Computed values

cubic MgCu2Zn (space group Fm-3m) / PET-OMAD-S (machine-learned potential) / cell volume per atom 13 Å³ per atom
tetragonal RbP3 (space group I4/mcm) / OFR2 / cell volume per atom 32 Å³ per atom
hexagonal Ta2Mo3C2N3 (space group P-6m2) / PBEsol / cell volume per atom 10 Å³ per atom
rhombohedral Cd6SeTe5 (space group R3) / vdW-DF3-opt2 / cell volume per atom 34 Å³ per atom
trigonal Ti3SeO5 (space group P31m) / LDA+U / cell volume per atom 15 Å³ per atom
orthorhombic Cu6SnWSe4S4 (space group Imm2) / B3LYP+SOC / cell volume per atom 23 Å³ per atom
tetragonal Pd4Mg3Al (space group I4/mmm) / PET-OMat-S (machine-learned potential) / cell volume per atom 16 Å³ per atom
tetragonal ScRhAu2 (space group P4/mmm), +3% uniaxial strain along [110] / mBEEF / cell volume per atom 16 Å³ per atom
orthorhombic Hf2ZrMoSi2 (space group Fmm2) / PBEsol / cell volume per atom 17 Å³ per atom
hcp Co (space group P63/mmc), +1% uniaxial strain along [1-100] / PET-OMat-S (machine-learned potential) / cell volume per atom 11 Å³ per atom [expt.: unstrained Co (P63/mmc): volume 11.07 Å³/atom (diffraction)]
monoclinic Ru2CoNi2 (space group C2/m) / HSE06 (remark: doubtful: the cell isn't fully relaxed) / cell volume per atom 13 Å³ per atom
K2CsNbO4 (space group I-4) / MACE-MPA-0 (machine-learned potential) / cell volume per atom 24 Å³ per atom
orthorhombic Fr2PdPtO4 (space group Amm2) / r2SCAN / cell volume per atom 26 Å³ per atom
monoclinic Al2BNP2 (space group Cm) / optPBE-vdW / cell volume per atom 14 Å³ per atom
TaZrCGe (space group P-6m2) / HSE06 / cell volume per atom 15 Å³ per atom
rhombohedral YTl2InCl6 (space group R3) / rev-vdW-DF2 (remark: doubtful: it relaxed to a cell whose proportions differ from the given one's by over 8%) / cell volume per atom 32 Å³ per atom
rhombohedral Sc2AlGaN4 (space group R3m) / PBEsol / cell volume per atom 10 Å³ per atom
L12 VPt3 / HSE06 / cell volume per atom 15 Å³ per atom [expt.: volume 14.49 Å³/atom (diffraction)]
orthorhombic MoRuRhPt (space group Pmmm) / r2SCAN / cell volume per atom 14 Å³ per atom
tetragonal NbHfCN (space group I-4m2) / HISS / cell volume per atom 11 Å³ per atom
Ga2PAs (space group Pmc21) / r2SCAN / cell volume per atom 21 Å³ per atom
trigonal CaAl2Si2O8 (space group P-3) / HSE06 / cell volume per atom 13 Å³ per atom [expt.: CaAl2Si2O8 (P-1): volume 12.85 Å³/atom (diffraction)]
Sr4SeS3 (space group Pm-3m) / OFR2 / cell volume per atom 28 Å³ per atom
orthorhombic Ge3Al5 (space group Cmmm) / PET-OMAD-S (machine-learned potential) / cell volume per atom 17 Å³ per atom